DFT results

Task: estimate the DFT-r2SCAN result for AlB<sub>2</sub>P<sub>2</sub>N (P3m1).
Answer: density of states within about 0.2 eV of the Fermi level 0.194 states/eV per atom

Task: estimate the DFT-PBE result for Sr<sub>2</sub>TiBiO<sub>6</sub> (P4/mmm) (remark: doubtful).
Answer: density of states within about 0.2 eV of the Fermi level 0.064 states/eV per atom

Task: estimate the SCAN result for NiSi (nickel monosilicide) (Pmmn) ((100) biaxial strain, ε = -2.4%).
Answer: density of states within about 0.2 eV of the Fermi level 0.262 states/eV per atom and mean Fermi velocity 6.019 10⁵ m/s

Q: What does rev-vdW-DF2 give for WReS2Te2 (P-6m2) (on the lattice of VReS2Te2)?
A: The density of states within about 0.2 eV of the Fermi level is 0.468 states/eV per atom.

Q: What does DFT-PBE give for Ni<sub>2</sub>AgInBi (P3m1)?
A: The density of states within about 0.2 eV of the Fermi level is 0.357 states/eV per atom.

Q: What does DFT-PBEsol give for Al2NP (R-3m)?
A: The density of states within about 0.2 eV of the Fermi level is 0.206 states/eV per atom and the mean Fermi velocity is 8.206 10⁵ m/s.

Task: estimate the DFT-PBE result for Ag<sub>2</sub>InTaO<sub>5</sub> (P4mm) (10 GPa).
Answer: density of states within about 0.2 eV of the Fermi level 0.073 states/eV per atom

Task: estimate the PBE+SOC result for SnSi<sub>2</sub>CGe<sub>2</sub> (Cm).
Answer: density of states within about 0.2 eV of the Fermi level 0.169 states/eV per atom

Task: estimate the DFT-PBE result for Ir<sub>3</sub>Te<sub>5</sub>Se (Cm) ((010) biaxial strain, ε = -1.6%).
Answer: density of states within about 0.2 eV of the Fermi level 0.196 states/eV per atom, energy relative to the unstrained cell 7.114 meV/atom and mean in-plane stress, positive in tension -3.054 GPa

Q: What does DFT-PBEsol give for ordered VSe<sub>0.5</sub>S<sub>0.5</sub> (Pmmn) ((010) biaxial strain, ε = -0.8%)?
A: The density of states within about 0.2 eV of the Fermi level is 0.847 states/eV per atom, the energy relative to the unstrained cell is 1.341 meV/atom and the mean in-plane stress, positive in tension is -1.857 GPa.

Task: estimate the DFT-PBE result for CaCeFe2O6 (R32) (remark: doubtful).
Answer: density of states within about 0.2 eV of the Fermi level 0.809 states/eV per atom and spin polarisation near the Fermi level -68.50 %

Q: What does DFT-PBEsol give for HfWN<sub>2</sub> (P-6m2) (shear strain of +4.5% between the [0001] and [11-20] directions)?
A: The density of states within about 0.2 eV of the Fermi level is 0.168 states/eV per atom and the mean Fermi velocity is 2.584 10⁵ m/s.

In experiments on MnNi3 (Pm-3m), the ordered moment is 3.5 μB (for Mn, neutron diffraction).
Task: estimate the WC result for Cu3Au-type MnNi<sub>3</sub>.
Answer: density of states within about 0.2 eV of the Fermi level 1.139 states/eV per atom, spin polarisation near the Fermi level 12.99 % and largest spin moment on one atom 2.957 μB

Task: estimate the revPBE result for CoSi (cobalt monosilicide) (Fm-3m).
Answer: density of states within about 0.2 eV of the Fermi level 0.713 states/eV per atom

Task: estimate the LDA (VWN) result for ZrTiTe4 (P-3m1).
Answer: density of states within about 0.2 eV of the Fermi level 0.420 states/eV per atom

Q: What does DFT-PBE give for RuCo7 (Amm2) (-1% uniaxial strain along [010])?
A: The density of states within about 0.2 eV of the Fermi level is 1.100 states/eV per atom, the spin polarisation near the Fermi level is -27.89 %, the largest spin moment on one atom is 1.657 μB, the energy relative to the unstrained cell is 1.306 meV/atom and the uniaxial stress, positive in tension is -3.396 GPa.

Q: What does PBE+D3 give for Ga3AsSb2 (P3m1) (+1% biaxial strain in the (0001) plane) (remark: doubtful)?
A: The density of states within about 0.2 eV of the Fermi level is 0.047 states/eV per atom.

Task: estimate the DFT-PBEsol result for ordered BaHf<sub>0.5</sub>Zr<sub>0.5</sub>P<sub>2</sub> (P4mm) ((001) biaxial strain, ε = -1%).
Answer: density of states within about 0.2 eV of the Fermi level 0.058 states/eV per atom, energy relative to the unstrained cell 2.683 meV/atom and mean in-plane stress, positive in tension -1.536 GPa

Task: estimate the DFT-PBEsol result for BiRuO<sub>3</sub> (R3c).
Answer: density of states within about 0.2 eV of the Fermi level 0.617 states/eV per atom, shear modulus (Hill average) 62.63 GPa, Young's modulus (Hill average) 169.0 GPa, elastic constant C11 304.7 GPa, elastic constant C12 214.6 GPa and elastic constant C13 123.9 GPa

Task: estimate the DFT-PBE result for HgSiN2 (P3m1) (at 2.5 GPa) (remark: doubtful).
Answer: density of states within about 0.2 eV of the Fermi level 0.084 states/eV per atom

Q: What does DFT-r2SCAN give for Ti<sub>2</sub>V<sub>2</sub>Si<sub>3</sub>Pd (Pmmm) (fixed Ti<sub>2</sub>V<sub>2</sub>Si<sub>3</sub>Ge cell)?
A: The density of states within about 0.2 eV of the Fermi level is 0.631 states/eV per atom.

Task: estimate the DFT (LDA) result for Ga<sub>2</sub>CO (P3m1).
Answer: density of states within about 0.2 eV of the Fermi level 0.123 states/eV per atom

Q: What does DFT (LDA) give for ordered Nb<sub>0.25</sub>Ta<sub>0.75</sub>Si (Pmmm) (20 GPa)?
A: The density of states within about 0.2 eV of the Fermi level is 0.396 states/eV per atom.

Task: estimate the DFT-PBE result for RuAlN (P4/nmm).
Answer: density of states within about 0.2 eV of the Fermi level 0.366 states/eV per atom